compound	space group	case	method	remark	result	experiment
Mg₃NbSbO₈	R3m, no. 160	-	r²SCAN	-	Γ-point frequency of the computational cell's topmost phonon branch 862.5 cm-1; mixing energy relative to Mg₃Sb₂O₈ and Mg₃Nb₂O₈ in the R3̄m structure -0.784 meV per atom	-
LaLuY₂O₆	Pm, no. 6	uniaxially strained by +1% along [100], zero transverse strain	r²SCAN+rVV10+SOC	-	strain-induced change in total energy 0.753 meV per atom; uniaxial stress (+ tensile, − compressive) 1.722 GPa	-
CaPt₃Si	I4mm, no. 107	-	HSE	-	min. optical phonon freq. at Γ (imag. as negative) 96.75 cm-1	-
antiperovskite Mn4N	Pm-3m	+0.5% uniaxial strain along [001]	r²SCAN	-	calculated density 6.130 g/cm³; average distance from each atom to its closest neighbor 2.156 Å; minimum distance from Mn to its nearest neighbors 1.988 Å; maximum distance from Mn to its first-shell neighbors 2.822 Å; avg. transverse strain εT -0.176 %	unstrained Mn4N (Pm-3m): density = 6.76 g/cm³ (X-ray)
Zr₆Ta₃IrRh₂	Cmmm, no. 65	-	LDA	doubtful: it includes the strain energy of another functional's geometry	E_f -0.37 eV/atom	-
V₂PdAgS₄	P3̄m1, no. 164	-	r²SCAN	doubtful	ρ(300 K) 105.5 μΩ cm	-
ordered AlAs₀.₈Sb₀.₂	R3m, no. 160	-	HSE	-	calculated Eg (direct) 1.548 eV	-
ordered In₀.₂₅Ga₀.₇₅N	Pmm2, no. 25	at 4 GPa	HSE	-	calculated Eg (direct) 2.168 eV	In0.25Ga0.75N (alloy, P63mc): band gap = 2.55 eV (film, 105 nm, 295 K, optical transmission)
Ti₂Co₂Cu	Immm, no. 71	-	GGA-PBEsol	-	E_f -0.24 eV/atom	-
TiAs2S6	R3	+0.75% biaxial strain in the (0001) plane	PET-OMAD-S+D3(BJ) (machine-learned potential)	-	cell volume per atom 21.3 Å^3/atom	-
Ba₃HfZr₂O₉	P3̄m1, no. 164	-	revPBE0	-	calculated Eg (direct) 5.869 eV	-
MoAu₃	Pmmn, no. 59	-	EAM (force field)	-	shear modulus (VRH average) 28.73 GPa; isotropic Young's modulus in the Voigt–Reuss–Hill (VRH) scheme 81.17 GPa; Poisson's ratio (Voigt–Reuss–Hill average) 0.412; isotropic aggregate VP 3.421 km/s; speed of sound (shear waves, polycrystal) 1.320 km/s; θD^el 172.3 K	-